Calculated properties

Compound & Space group & Case & Theory & Volume [Å³ per atom] & lab value \\
\hline
N3 W2 Zr1 & P$\bar{3}$m1, trigonal & - & PET-OMAD-S (machine-learned potential) & 10.5 & - \\
Ag & Fm-3m & - & MACE-MPA-0 (machine-learned potential) & 18.0 & volume = 16.87 Å³/atom (diffraction) \\
Cu3 Pt3 Si2 & Pmmm, orthorhombic & - & PET-OMat-S (machine-learned potential) & 13.5 & - \\
Bi3 Sb1 Te6 & R3m, rhombohedral & (0001) plane strained biaxially by -1.6% & PBE+D3 & 34.0 & - \\
Cs2HfF6 & P-3m1 & - & PBEsol & 19.2 & volume = 19.65 Å³/atom (diffraction) \\
rocksalt thallous iodide & - & - & rev-vdW-DF2 & 42.6 & TlI (Pm-3m): volume = 36.99 Å³/atom (diffraction) \\
TaNbV2O10 & P4 & - & PBE & 13.6 & - \\
Ba1 O9 Pb2 Ti3 & Cmmm, orthorhombic & - & r2SCAN & 12.4 & - \\
As7 Ga6 In1 & R3m, rhombohedral & under an applied pressure of 6 GPa & GFN1-xTB (tight binding) & 22.2 & - \\
TiNi3Si3Ge & Pm & - & vdW-DF-cx & 13.4 & - \\
As2 C1 Ca2 Sc2 & P$\bar{6}$m2, hexagonal & [0001] axis strained uniaxially by +3.6% & RPBE & 24.5 & - \\
beta-germanium(IV) nitride & P6$_{3}$/m, hexagonal & - & PET-OMat-S (machine-learned potential) & 12.7 & - \\
B1 Ga1 P2 & P3m1, trigonal & [0001] axis strained uniaxially by -1% & PBE & 15.9 & - \\
ordered MoS$_{0.25}$Se$_{1.75}$ & P3m1, trigonal & (0001) plane strained biaxially by -1.5% & PET-OMat-S+D3(BJ) (machine-learned potential) & 19.0 & - \\
GaS (gallium monosulfide) & Fm$\bar{3}$m, cubic & - & vdW-DF-cx & 17.6 & GaS (P63/mmc): volume = 21.57 Å³/atom (diffraction) \\
Mo3 Te8 Ti1 & P$\bar{6}$m2, hexagonal & - & vdW-DF-cx & 25.2 & - \\